- SnSiO4 in P2_1/c, no. 14, +2% axial strain along [100] at fixed cross-section: LDA calculated direct band gap 1.677 eV
- Cs2PtCl6 in Fm-3m, -0.75% uniaxial strain along [001]: SevenNet-l3i5 (machine-learned potential) atomic volume 32.6 A^3/atom; vs observed: unstrained Cs2PtCl6 (Fm-3m): volume 29.41 Å³/atom (diffraction)
- YIn4N5 in I4/m, no. 87, under biaxial strain of -1.5% in the (001) plane: r2SCAN direction-averaged hole mass m_h (harmonic mean) 0.712 m_0, strain energy 6.608 meV/atom, mean in-plane stress (negative in compression) -5.341 GPa
- Ni2OSBr2 in Pmm2, no. 25: rev-vdW-DF2 lattice constant a 3.300 Å, b-axis length 4.270 Å, lattice constant c 7.874 Å, theoretical density 4.867 g cm⁻³, ⟨d_NN⟩ 2.213 Å, min. Br–1NN distance 2.376 Å
- NbSi2 in Fm-3m, no. 225: MACE-MPA-0 (machine-learned potential) ΔE (vs. P6422 phase) 909.3 meV/atom
- SnSeS in P1, no. 1: PBE+D3(BJ) lattice constant a 6.499 Å, b-axis length 6.500 Å, lattice constant c 7.002 Å, theoretical density 5.279 g cm⁻³, ⟨d_NN⟩ 2.626 Å, min. Se–1NN distance 2.699 Å
- RuNiAl2 in P4/mmm, no. 123, -1% [100] uniaxial strain: PBEsol DOS within ~0.2 eV of E_F 0.348 states/eV per atom, average Fermi velocity 5.325 10⁵ m/s, strain energy 0.794 meV/atom, uniaxial stress (+ tensile, − compressive) -2.217 GPa
- Ta3WC2 in P3m1, no. 156: PBE DOS within ~0.4 eV of E_F 0.317 states/eV per atom
- TaNb4N5 in Amm2: r2SCAN atomic volume 10.9 A^3/atom
- As4Se3S3, sheet: PBE electron effective mass 0.90 m_0
- Si3N4 in P63/m, at 15 GPa, started as P63: SevenNet-0+D3(BJ) (machine-learned potential) enthalpy difference with respect to the P63/m structure 0.000 meV/atom
- W6PtAl in Pm-3, +1% biaxial strain in the (001) plane: LDA+SOC calculated energy gap 0.00 eV